Mg₂Hg₃ZnS₆ [P3m1] / DFT-r2SCAN / calculated minimum vertical band gap: 0.936 eV
Pb₂Al₂O₅ [Immm] / mTASK / calculated minimum vertical band gap: 4.396 eV
rock-salt potassium bromide [Fm-3m], uniaxially strained by -3% along [111] / evGW0@r2SCAN / calculated minimum vertical band gap: 7.688 eV [measured: unstrained KBr (Fm-3m): band gap = 7.4 eV]
Al2PAs [Pmn21], -2.4% uniaxial strain along [010] / vdW-DF-cx / calculated minimum vertical band gap: 1.477 eV